DFT results

PET-OMat-S+D3(BJ) (machine-learned potential) gives ordered InSe$_{0.5}$S$_{0.5}$ in R3m, #160 (remark: without LO-TO splitting) a highest phonon wavenumber at q = 0 (without LO–TO splitting) of 272 cm⁻¹.
PBE+D3(BJ) predicts that ordered Cd$_{0.25}$Hg$_{0.75}$Br$_{2}$ in P$\bar{4}$2m, #111 (-1% (001) biaxial strain) has a mean atomic volume of 33.1 Å^3/atom.
PBEsol predicts that ZrWMo in Imma, #74 (+1% (001) biaxial strain) has a longest center-to-vertex distance in the Mo coordination polyhedron of 2.685 Å and a strain component in the direction normal to (001) of -1.100 %.
LDA predicts that LuSiGeNbO$_{8}$ in I$\bar{4}$m2, #119 (lattice parameters set to LaSiGeNbO$_{8}$ values) (remark: doubtful) has a hole conductivity effective mass (directional harmonic mean) of 3.084 m0.
PBE gives SnGeCS in R3m, #160 (P = 8 GPa) a computed band-gap energy of 0.00 eV.
MACE-MPA-0 (machine-learned potential) predicts that Cr2Se3 in R-3 has a minimum optical phonon frequency ω$_{min}$ at the Γ point (imaginary modes negative) of 96.62 cm⁻¹.
PET-MAD-S 1.6+D3(BJ) (machine-learned potential) gives MoSeTe in P$\bar{6}$m2, #187 a minimum optical phonon frequency ω$_{min}$ at the Γ point (imaginary modes negative) of 21.31 cm⁻¹.
HSE06@PBE gives a sheet of InS (uniaxial ΔL/L$_{0}$ = -1.5% along the in-plane direction orthogonal to a shortest lattice vector) a conduction band minimum below the vacuum level of 4.05 eV.
HSE06@PBE predicts that h-WO$_{3}$ in P6/mmm, #191 has a computed band-gap energy of 2.21 eV. As measured, WO3 (hexagonal, P6/mmm) has a band gap of 2.74 eV (nanostructure, UV-vis diffuse reflectance).
PBE gives Li$_{2}$CuW$_{2}$O$_{8}$ in P$\bar{1}$, #2 a magnetization M of 0.08 μB/atom.
PBEsol predicts that Ba2Sn3 in Immm (+0.8% biaxial strain in the (010) plane) has a computed band-gap energy of 0.00 eV.
PBEsol gives ZnSiN2 in P3m1 (+0.5% uniaxial strain along [0001]) a cell parameter a of 3.041 Å, a lattice constant c of 5.236 Å, a D$_{calc}$ of 4.811 g/cc, an average nearest-neighbor distance of 1.782 Å, a distance from silicon to the closest atom in its first coordination shell of 1.656 Å and a longest center-to-vertex distance in the Si coordination polyhedron of 1.656 Å.